{"compound": "KLiPbF4", "space_group": "P21/m", "method": "HSE06 hybrid DFT", "calculated band gap [eV]": 5.7}
{"compound": "Rb3K3ZnF8", "space_group": "R-3m", "method": "HSE06 hybrid DFT", "calculated band gap [eV]": 6.5}
{"compound": "C15H7BBr4F2N2", "space_group": "C2/c", "method": "r2SCAN+rVV10", "calculated band gap [eV]": 1.7}
{"compound": "MoP2O7", "space_group": "P21/c", "method": "HSE06 hybrid DFT", "calculated band gap [eV]": 1.9}
{"compound": "Rb2GeF4", "space_group": "Cmcm", "method": "r2SCAN meta-GGA", "calculated band gap [eV]": 3.1}
{"compound": "apatite-type Ca5V3O12Cl", "method": "HSE06 hybrid DFT", "calculated band gap [eV]": 5.4}
{"compound": "AgCd5Cl12", "space_group": "C2/m", "method": "HSE06 hybrid DFT", "calculated band gap [eV]": 1.6}
{"compound": "TlBe2F5", "space_group": "C2/c", "method": "HSE06 hybrid DFT", "calculated band gap [eV]": 6.0}
{"compound": "Li4Tb3DyTe8", "space_group": "R-3m", "method": "HSE06 hybrid DFT", "remark": "4f levels left out", "calculated band gap [eV]": 1.5}
{"compound": "Zn3BeS4", "space_group": "I-42m", "method": "HSE06 hybrid DFT", "calculated band gap [eV]": 4.0}
{"compound": "MnAl2Te4", "space_group": "I-42m", "method": "HSE06 hybrid DFT", "calculated band gap [eV]": 2.0}
{"compound": "Sr2CaCu4O8", "space_group": "Cmmm", "method": "HSE06 hybrid DFT", "calculated band gap [eV]": 0.0}
{"compound": "RbLi2SnF8", "space_group": "P-1", "method": "HSE06 hybrid DFT", "calculated band gap [eV]": 4.4}
{"compound": "Cr2Ge2O7", "space_group": "C2/m", "method": "HSE06 hybrid DFT", "calculated band gap [eV]": 4.3}
{"compound": "SrBiTaO6", "space_group": "P-31c", "method": "HSE06 hybrid DFT", "calculated band gap [eV]": 3.1}
{"compound": "α-GeSe", "space_group": "Pnma", "method": "GW (G0W0 from r2SCAN)", "calculated band gap [eV]": 1.5, "lab value": "band gap = 1.14 eV (orthorhombic, single crystal)"}
{"compound": "Nd3Ti4O12", "space_group": "Pnma", "method": "HSE06 hybrid DFT", "remark": "4f levels left out", "calculated band gap [eV]": 1.4}
{"compound": "BaLa3Mn4O12", "space_group": "Pmm2", "method": "HSE06 hybrid DFT", "calculated band gap [eV]": 0.0}
{"compound": "CuZnF5", "space_group": "P21/c", "method": "r2SCAN meta-GGA", "calculated band gap [eV]": 1.4}
{"compound": "RbKGa3", "space_group": "I4/mmm", "method": "HSE06 hybrid DFT", "calculated band gap [eV]": 0.6}
{"compound": "β-WO3", "space_group": "Pbcn", "method": "HSE06 hybrid DFT", "calculated band gap [eV]": 2.9, "lab value": "WO3 (P21/c): band gap = 2.7 eV"}
{"compound": "Ba2Fe3F10", "space_group": "P21/c", "method": "HSE06 hybrid DFT", "calculated band gap [eV]": 3.7}
{"compound": "La7NBr12", "space_group": "R-3", "method": "r2SCAN+rVV10", "calculated band gap [eV]": 0.0}
{"compound": "CsRbCuBr4", "space_group": "P21/m", "method": "r2SCAN+rVV10", "calculated band gap [eV]": 0.2}
{"compound": "CuHgSI", "space_group": "Pna21", "method": "HSE06 hybrid DFT", "calculated band gap [eV]": 1.8}
{"compound": "Ca5Ti2N6", "space_group": "C2/c", "method": "HSE06 hybrid DFT", "calculated band gap [eV]": 2.8}
{"compound": "Ca2FeRhO6", "space_group": "P-1", "method": "HSE06 hybrid DFT", "calculated band gap [eV]": 0.8}
{"compound": "Cs3PmAc2Te6", "space_group": "C2/m", "method": "HSE06 hybrid DFT", "remark": "4f levels left out", "calculated band gap [eV]": 2.3}
{"compound": "RbBeBr3", "space_group": "C2/m", "method": "HSE06 hybrid DFT", "calculated band gap [eV]": 6.0}
{"compound": "ZrCrRuAl", "space_group": "F-43m", "method": "HSE06 hybrid DFT", "calculated band gap [eV]": 0.7}
{"compound": "Sr3In3Al2", "space_group": "C2/m", "method": "r2SCAN meta-GGA", "calculated band gap [eV]": 0.0}
{"compound": "NaAu(SO4)2", "space_group": "P21/c", "method": "HSE06 hybrid DFT", "calculated band gap [eV]": 3.5}